compound; symmetry; method; computed band gap [eV]; experiment
La3Au3Sb4; No. 220; HSE; 0.9; band gap 0.15 eV (polycrystal, optical reflectivity)
Rb2GaAs2; P21/c; HSE; 1.6; -
C18H22N4O8; No. 2; r2SCAN+rVV10; 2.1; -
MgIn5Sn; P4/mmm; r²SCAN; 0.0; -